First-principles data

SiSeS (Ima2, no. 46); PET-OMAD-S+D3(BJ) (machine-learned potential); mean atomic volume 23.6 Å³ per atom
Ruddlesden–Popper Cs2CdCl4; PBE+D3(BJ); mean atomic volume 33.6 Å³ per atom [experimental value: volume 33.36 Å³/atom (diffraction)]
geikielite (MgTiO3) (R-3, no. 148); PET-OMat-S (machine-learned potential); mean atomic volume 10.5 Å³ per atom [experimental value: volume 10.25 Å³/atom (diffraction)]
SiGeO4 (C2221, no. 20); PBEsol; mean atomic volume 14.6 Å³ per atom
In (I4/mmm); PBEsol; mean atomic volume 25.6 Å³ per atom [experimental value: volume 25.49 Å³/atom (diffraction)]
BN (F-43m, no. 216); PBEsol; mean atomic volume 5.9 Å³ per atom [experimental value: volume 5.91 Å³/atom (diffraction)]
zinc blende CdTe (F-43m, no. 216); Stillinger-Weber (force field); mean atomic volume 34.4 Å³ per atom [experimental value: volume 34.01 Å³/atom (diffraction)]
Si5Ge2Sn3 (Cm, no. 8); MACE-MPA-0 (machine-learned potential); mean atomic volume 24.8 Å³ per atom